1. NiAs-type platinum monobismuthide: RPBE (remark: not checked against measurements) λe-ph 0.515, λtr along the a axis 0.490, λtr along the c axis 0.540, ω_log 7.40 meV; vs measured: electron–phonon coupling constant = 0.526 (by McMillan's formula from the critical temperature, on a single crystal)
2. Li2AgSn in F-43m: r²SCAN (remark: not checked against measurements) λe-ph 0.359, transport electron-phonon coupling constant λtr 0.350, ω_log 13.3 meV
3. V2AlC MAX phase in P63/mmc: PBEsol (remark: not checked against measurements) λe-ph 0.264, λtr along the a axis 0.288, λtr along the c axis 0.264, ω_log 35.1 meV
4. Heusler Pd2ScAl: RPBE (remark: not checked against measurements; the phonons aren't converged; the lattice has imaginary phonons at 295 K in one or more functionals) λe-ph 0.525, transport electron-phonon coupling constant λtr 0.663, ω_log 8.78 meV
5. C14 Laves phase LuOs2: r2SCAN + spin-orbit coupling (remark: not checked against measurements) λe-ph 1.07, λtr along the a axis 1.05, λtr along the c axis 1.06, ω_log 12.2 meV; vs measured: electron–phonon coupling constant = 0.59 (hexagonal Laves C14, MgZn2-type, by McMillan's formula, heat capacity with McMillan inversion)
6. W2CoB2 in Immm: r²SCAN (remark: not checked against measurements) λe-ph 0.346, λtr along the a axis 0.379, transport electron-phonon coupling constant λtr along b 0.403, λtr along the c axis 0.394, ω_log 29.0 meV
7. α-Rh2As: r2SCAN + spin-orbit coupling (remark: not checked against measurements) λe-ph 0.164, transport electron-phonon coupling constant λtr 0.163, ω_log 16.8 meV
8. alpha-titanium: RPBE (remark: not checked against measurements; the lattice has imaginary phonons at 295 K in one or more functionals) λe-ph 0.501, λtr along the a axis 0.543, λtr along the c axis 0.590, ω_log 17.0 meV; vs measured: electron–phonon coupling constant = 0.38 (empirical, from tunnelling, Tc and specific heat)
9. aluminum diboride (AlB2) in P6/mmm: r²SCAN (remark: not checked against measurements) λe-ph 0.476, λtr along the a axis 0.416, λtr along the c axis 0.535, ω_log 47.2 meV
10. Li2MgIn in Fm-3m: r2SCAN + spin-orbit coupling (remark: not checked against measurements) λe-ph 0.384, transport electron-phonon coupling constant λtr 0.365, ω_log 14.7 meV
11. Li2AgIn in F-43m: PBEsol (remark: not checked against measurements) λe-ph 0.382, transport electron-phonon coupling constant λtr 0.374, ω_log 12.1 meV
12. Cu3Au-type TaIr3: r²SCAN (remark: not checked against measurements) λe-ph 0.208, transport electron-phonon coupling constant λtr 0.201, ω_log 18.6 meV
13. Li2PdAl in F-43m: r2SCAN + spin-orbit coupling (remark: not checked against measurements) λe-ph 0.384, transport electron-phonon coupling constant λtr 0.404, ω_log 18.1 meV
14. tungsten aluminum boride (WAlB) in Cmcm: r2SCAN + spin-orbit coupling (remark: not checked against measurements) λe-ph 0.251, λtr along the a axis 0.249, transport electron-phonon coupling constant λtr along b 0.271, λtr along the c axis 0.247, ω_log 24.4 meV
15. B2 LuPd: r2SCAN + spin-orbit coupling (remark: not checked against measurements) λe-ph 0.294, transport electron-phonon coupling constant λtr 0.362, ω_log 9.16 meV
16. LiRuGa2 in Fm-3m: PBEsol (remark: not checked against measurements) λe-ph 0.682, transport electron-phonon coupling constant λtr 0.718, ω_log 10.6 meV
17. elemental silver (Ag): PBEsol (remark: not checked against measurements) λe-ph 0.122, transport electron-phonon coupling constant λtr 0.118, ω_log 12.8 meV; vs measured: electron–phonon coupling constant = 0.1 (point-contact (transport-like) lambda, free-electron model, point-contact spectroscopy)
18. rhodium monotelluride (RhTe) in P63/mmc: r2SCAN + spin-orbit coupling (remark: not checked against measurements) λe-ph 0.718, λtr along the a axis 0.673, λtr along the c axis 0.848, ω_log 11.4 meV
19. CrB-type niobium monoboride: r2SCAN + spin-orbit coupling (remark: not checked against measurements) λe-ph 0.251, λtr along the a axis 0.245, transport electron-phonon coupling constant λtr along b 0.252, λtr along the c axis 0.246, ω_log 35.0 meV
20. L12 Zr3Al: RPBE (remark: not checked against measurements) λe-ph 0.395, transport electron-phonon coupling constant λtr 0.388, ω_log 16.3 meV
21. C14 ScOs2: r²SCAN (remark: not checked against measurements) λe-ph 0.962, λtr along the a axis 0.933, λtr along the c axis 0.964, ω_log 13.3 meV; vs measured: electron–phonon coupling constant = 0.64 (hexagonal Laves C14, MgZn2-type, by McMillan's formula, heat capacity with McMillan inversion)
22. half-Heusler MgNiSb: PBEsol (remark: not checked against measurements) λe-ph 0.259, transport electron-phonon coupling constant λtr 0.249, ω_log 17.2 meV
23. C54 titanium digermanide, axes labelled so that c > b > a: PBEsol (remark: not checked against measurements) λe-ph 0.271, λtr along the a axis 0.278, transport electron-phonon coupling constant λtr along b 0.312, λtr along the c axis 0.263, ω_log 20.9 meV
24. gamma-TiAl in P4/mmm: r²SCAN (remark: not checked against measurements) λe-ph 0.379, λtr along the a axis 0.368, λtr along the c axis 0.624, ω_log 22.8 meV